Simulation summary

rutile hafnium oxide; GW (G0W0 from PBE); calculated VBM–CBM gap 5.57 eV [expt.: HfO2 (P21/c): band gap 5.9 eV]
Ag2CoSnO4 [C2/m], spins ferromagnetic; r2SCAN (remark: doubtful: it includes the strain energy of another functional's geometry); ΔHf -1.12 eV per atom
4H-silicon carbide; PET-MAD-S 1.6 (machine-learned potential); elastic stiffness constant C44 147.7 GPa [expt.: C44 169 GPa (hexagonal (4H, 6H), single crystal, one value given for both 4H and 6H)]
technetium mononitride (TcN) [P63/mmc], biaxially strained by +1.2% in the (0001) plane; CHGNet 0.3.0 (machine-learned potential); atomic volume 9.9 Å³ per atom
aluminum antimonide (AlSb); rSCAN; atomic volume 29.3 Å³ per atom [expt.: volume 28.86 Å³/atom (diffraction)]
2H-tin disulfide [P-3m1], uniaxial strain ε = -0.5% along [1-100]; PBE+D3(BJ); atomic volume 22.5 Å³ per atom
GdCuPb [P63/mmc]; PET-OMat-S (machine-learned potential); atomic volume 23.3 Å³ per atom
Mn2NiCuSb2 [R3m]; PBEsol; atomic volume 17.2 Å³ per atom
zinc-blende ZnSe [F-43m], -1.5% biaxial strain in the (001) plane; r2SCAN; calculated lowest direct band-gap energy E_dir 1.921 eV [expt.: unstrained ZnSe (zincblende, F-43m): band gap 2.67 eV]
Ti4NbN5 [R-3m], uniaxial strain ε = +0.8% along [0001]; GFN1-xTB (tight binding); strain energy Es 0.475 meV per atom; uniaxial tensile stress (negative in compression) 2.153 GPa
ordered MoS0.5Se1.5 [P-3m1], ordered, space group P-3m1, 20% unlike pairs; PET-OMat-S+D3(BJ) (machine-learned potential); ΔHf -0.76 eV per atom
Ti2MoCN2 [P-3m1], uniaxial strain ε = +2.4% along [1-100]; r2SCAN; atomic volume 10.0 Å³ per atom